Computed values

hexagonal tungsten mononitride [P6_3mc, No. 186], (0001) biaxial strain, ε∥ = +1.6%, ε⊥ = 0 by DFT-PBEsol => density of states N(E) averaged over approximately EF ± 0.4 eV 0.392 states/eV per atom, mean biaxial stress (tension positive) 12.08 GPa
FeCl3, sheet by DFT-PBEsol (remark: not the ground state) => E_vac − E_CBM 6.71 eV
orthorhombic Cu4GdSc [Pmna, No. 53] by HSE12s => magnetization M 1.26 μ_B/atom
triclinic CuMnO2 [P-1, No. 2], under uniaxial strain of +2% in the [100] direction by mBJ => calculated energy gap 1.11 eV
triclinic C18H12N6NiS4 [P-1, No. 2] by r²SCAN+D3(BJ) => first-shell C bond distance (max.) 1.406 angstrom
trigonal GaIn5P3Sb3 [P3m1, No. 156] by DFT-PBEsol => polycrystalline shear modulus in the Voigt-Reuss-Hill approximation 24.99 GPa, isotropic Young's modulus in the Voigt–Reuss–Hill (VRH) scheme 64.82 GPa, stiffness matrix element C11 90.05 GPa, stiffness matrix element C12 37.59 GPa, stiffness matrix element C13 30.12 GPa, stiffness matrix element C33 104.0 GPa
MgCd2Zn2O5 [P1], -1% biaxial strain in the (001) plane by SevenNet-0 (machine-learned potential) => strain energy Es 0.762 meV/atom, mean biaxial stress (tension positive) -0.880 GPa
trigonal AlAsInP [P3m1, No. 156] by BLYP => me* 0.04 m_e
tetragonal CrMnPt6 [P4/mmm, No. 123] by PBEsol+DMFT => maximum dynamically screened moment of a d shell in the paramagnetic state 3.911 μB, largest unscreened (instantaneous) d-shell local moment 4.021 μB
Cs2TlCrF6 [Fm-3m] by r²SCAN+rVV10 => maximum atom-resolved spin moment 2.550 μB
UMn2Ge2 [I4/mmm] by HISS (remark: doubtful) => mean atomic volume 19.9 Å³/atom; vs lab value: volume = 17.12 Å³/atom (diffraction)
tetragonal CuGa4Ir3La2 [P-4m2, No. 115], (110) plane strained biaxially by -1% by DFT-HSE06 => calculated energy gap 0.00 eV
hexagonal Al2Cu3Sr [P6/mmm, No. 191] by DFT-PBEsol => B0 83 GPa
LaPtAlGe [Cmcm] by DFT-r2SCAN => formation energy from the elements -1.15 eV/atom
alpha-cristobalite GeO2 [P41212], +2% uniaxial strain along [100] by DFT-HSE06 => length of lattice vector c 7.189 angstrom, density ρ 3.649 g/cm^3, mean NN distance 1.735 angstrom, minimum first-shell distance around Ge 1.735 angstrom, first-shell Ge bond distance (max.) 1.739 angstrom, avg. transverse strain εT -0.180 %; vs lab value: unstrained GeO2 (amorphous): density = 3.647 g/cm³; unstrained GeO2 (α-cristobalite type, P41212): a = 4.99, c = 7.06 Å
triclinic O6SbSrV [P1, No. 1] by PET-OMat-S (machine-learned potential) => mean atomic volume 14.5 Å³/atom
CaSe [P63/mmc] by DFT-HSE06 => calculated min. direct gap 2.671 eV; vs lab value: CaSe (Fm-3m): smallest direct gap = 4.9 eV
CoPdNi4 [C2/m], -3% uniaxial strain along [100] by DFT-PBEsol => magnetization M 0.76 μ_B/atom
monoclinic AgCu5Ni2 [C2/m, No. 12], (010) plane strained biaxially by -2% by PET-OMat-S (machine-learned potential) => mean atomic volume 12.0 Å³/atom
rhombohedral HgInPTe [R3m, No. 160] by DFT-PBEsol => softest optical mode frequency at q = 0 (negative if unstable) 27.60 cm^-1
Co5PdPt2 [R3m], on the lattice of Co5PdNi2 by DFT-r2SCAN => mean NN distance 2.430 angstrom, average distance from the Pt site to its 12 nearest neighbors 2.633 angstrom
orthorhombic Al3InP3Sb [Pmm2, No. 25], under uniaxial strain of +2% in the [001] direction by DFT-r2SCAN (remark: doubtful) => reciprocal of the direction-averaged inverse hole effective mass 0.388 m_e
tetragonal copper(II) hexafluorozirconate [I4/m, No. 87] by optB88-vdW (remark: doubtful: it includes the strain energy of another functional's geometry) => formation energy from the elements -3.03 eV/atom
hexagonal PRbZn [P-6m2, No. 187] by BEEF-vdW => softest optical mode frequency at q = 0 (negative if unstable) 75.98 cm^-1